{"formula": "Hg2MgZn3S4Se2", "sg": "Pm", "xc": "HSE06", "average distance from Zn to its 4 nearest neighbors [Å]": 2.420, "average distance from Mg to its 4 nearest neighbors [Å]": 2.466}
{"formula": "trigonal Al2BPAs2", "sg": "No. 156", "case": "ε_biax = -0.5% in the (0001) plane", "xc": "rSCAN", "calculated band gap Eg [eV]": 0.64}
{"formula": "hexagonal TiSe (titanium monoselenide)", "sg": "No. 194", "case": "uniaxial strain ∥ [0001]: -1%", "xc": "LDA", "average volume per atom [Å^3/atom]": 16.5, "expt.": "unstrained TiSe (P63/mmc): volume 17.06 Å³/atom (diffraction)"}
{"formula": "SrAu5Zn", "sg": "I-4m2", "xc": "PBEsol", "lattice constant a [Å]": 7.107, "lattice parameter c [Å]": 5.283, "volumetric mass density [g cm⁻³]": 14.16, "average nearest-neighbor distance [Å]": 2.782}
{"formula": "Ti3Sn", "sg": "Pm-3n", "xc": "PET-OMat-S (machine-learned potential)", "formation energy per atom [eV atom⁻¹]": -0.30}
{"formula": "Ga2Se3", "sg": "C2/m", "xc": "rVV10", "average volume per atom [Å^3/atom]": 25.9, "expt.": "Ga2Se3 (Cc): volume 24.56 Å³/atom (diffraction)"}
{"formula": "rhombohedral LaMnCo2", "sg": "No. 166", "xc": "optB86b-vdW", "remark": "doubtful: it includes the strain energy of another functional's geometry", "formation energy per atom [eV atom⁻¹]": 0.10}
{"formula": "monoclinic PbGe2Te3", "sg": "No. 8", "xc": "HSE06", "formation energy per atom [eV atom⁻¹]": -0.17}
{"formula": "orthorhombic RbAgH2Br4", "sg": "No. 23", "xc": "r²SCAN+D3(BJ)", "lowest zone-center optical phonon frequency (negative if imaginary) [cm^-1]": 18.99, "average electronic part of the relative permittivity": 3.187, "directionally averaged long-wavelength refractive index": 1.785}
{"formula": "tetragonal AlZr2Au3", "sg": "No. 123", "xc": "PET-OMAD-S (machine-learned potential)", "lowest zone-center optical phonon frequency (negative if imaginary) [cm^-1]": 53.83}
{"formula": "orthorhombic Ca2Zn3", "sg": "No. 71", "xc": "MACE-MPA-0 (machine-learned potential)", "remark": "without LO-TO splitting", "highest optical phonon frequency at Γ [cm^-1]": 165}
{"formula": "rhombohedral Au3Sn2Pb", "sg": "No. 155", "xc": "N12", "average volume per atom [Å^3/atom]": 23.8}